hexagonal WC (space group P-6m2) by LDA => v<sub>L</sub> 7.19 km/s, S-wave velocity V<sub>S</sub> 4.35 km/s, T<sub>Debye</sub> 659 K; vs lab value: longitudinal speed of sound = 7.18 km/s (ceramic, 98.5% dense, sound velocity measurement), transverse speed of sound = 4.3 km/s (ceramic, hot-pressed, 2.8 wt% W2C, about 1% porosity), Debye temperature = 621 K (calorimetric, per gram-atom basis, average or preferred value, low-temperature heat capacity)
fluorite-type CoSi<sub>2</sub> by LAK => v<sub>L</sub> 7.47 km/s, S-wave velocity V<sub>S</sub> 3.75 km/s, T<sub>Debye</sub> 530 K; vs lab value: Debye temperature = 520 K (calorimetric, low-temperature specific heat)
LaOs<sub>4</sub>Sb<sub>12</sub> (space group Im-3) by r²SCAN+D3 => v<sub>L</sub> 4.55 km/s, S-wave velocity V<sub>S</sub> 2.56 km/s, T<sub>Debye</sub> 293 K; vs lab value: Debye temperature = 270 K (single crystal, calorimetric, relaxation calorimetry)
alpha-Mn<sub>2</sub>SiO<sub>4</sub> by vdW-DF3-opt2 => v<sub>L</sub> 6.59 km/s, S-wave velocity V<sub>S</sub> 3.24 km/s, T<sub>Debye</sub> 477 K; vs lab value: longitudinal speed of sound = 6.988 km/s (olivine, single crystal, 298 K, Hill average of single-crystal constants, resonance), transverse speed of sound = 3.634 km/s (300 K, isotropic average, from elastic constants), Debye temperature = 535.2 K (olivine, single crystal, 298 K, from elastic constants, Hill average of single-crystal constants, resonance)
half-Heusler LuPtBi (space group F-43m) by PBE+D3 => v<sub>L</sub> 3.47 km/s, S-wave velocity V<sub>S</sub> 1.82 km/s, T<sub>Debye</sub> 211 K; vs lab value: Debye temperature = 190 K (cubic half-Heusler, calorimetric, specific heat)
CaMgSi (space group Pnma) by PBEsol => v<sub>L</sub> 6.89 km/s, S-wave velocity V<sub>S</sub> 4.28 km/s, T<sub>Debye</sub> 498 K
RuIn<sub>3</sub> (space group P4<sub>2</sub>/mnm) by LAK => v<sub>L</sub> 4.32 km/s, S-wave velocity V<sub>S</sub> 2.51 km/s, T<sub>Debye</sub> 287 K; vs lab value: Debye temperature = 258 K (single crystal, calorimetric, specific heat)
stibnite Sb2S3 (space group Pnma) by r²SCAN => v<sub>L</sub> 3.01 km/s
LaAu<sub>2</sub>Ge<sub>2</sub> (space group I4/mmm) by revPBE+D3 => v<sub>L</sub> 3.80 km/s, S-wave velocity V<sub>S</sub> 1.96 km/s, T<sub>Debye</sub> 239 K
fcc Al by LDA => v<sub>L</sub> 6.77 km/s, S-wave velocity V<sub>S</sub> 3.43 km/s, T<sub>Debye</sub> 456 K; vs lab value: longitudinal speed of sound = 6420 m/s (298 K, rolled), transverse speed of sound = 3.111 km/s (298 K, quasi-isotropic), Debye temperature = 428 K (referred to 0 K)
YNi2B2C (space group I4/mmm) by LAK => v<sub>L</sub> 6.96 km/s, S-wave velocity V<sub>S</sub> 3.70 km/s, T<sub>Debye</sub> 547 K; vs lab value: Debye temperature = 490 K (calorimetric, specific heat)
B1 NaBr by SCAN => v<sub>L</sub> 3.57 km/s, S-wave velocity V<sub>S</sub> 2.12 km/s, T<sub>Debye</sub> 235 K; vs lab value: longitudinal speed of sound = 3.33 km/s (NaCl structure, polycrystal, derived from elastic constants and density, VRH average), transverse speed of sound = 1.89 km/s (at 298 K), Debye temperature = 225 K (from elastic constants at 4.2 K)
pyrite FeS<sub>2</sub> (space group Pa-3) by revTPSS => v<sub>L</sub> 8.27 km/s, S-wave velocity V<sub>S</sub> 5.27 km/s, T<sub>Debye</sub> 730 K; vs lab value: longitudinal speed of sound = 7.91 km/s (pyrite), transverse speed of sound = 5030 m/s (pyrite), Debye temperature = 630 K (cubic, calorimetric)
alpha-Ti (space group P63/mmc) by vdW-DF3-opt2 => v<sub>L</sub> 6.17 km/s, S-wave velocity V<sub>S</sub> 3.14 km/s, T<sub>Debye</sub> 408 K; vs lab value: longitudinal speed of sound = 6071 m/s, transverse speed of sound = 3.125 km/s (polycrystal, 295 K), Debye temperature = 420 K (compiled low-temperature limit)
L12 ZrRh3 (space group Pm-3m) by rev-vdW-DF2 => v<sub>L</sub> 5.92 km/s, S-wave velocity V<sub>S</sub> 3.29 km/s, T<sub>Debye</sub> 438 K; vs lab value: Debye temperature = 436 K (calorimetric)
hcp Co (space group P63/mmc) by vdW-DF2 => v<sub>L</sub> 5.83 km/s, S-wave velocity V<sub>S</sub> 3.12 km/s, T<sub>Debye</sub> 456 K; vs lab value: longitudinal speed of sound = 5730 m/s (hcp, 293 K), transverse speed of sound = 3000 m/s, Debye temperature = 443 K (calorimetric)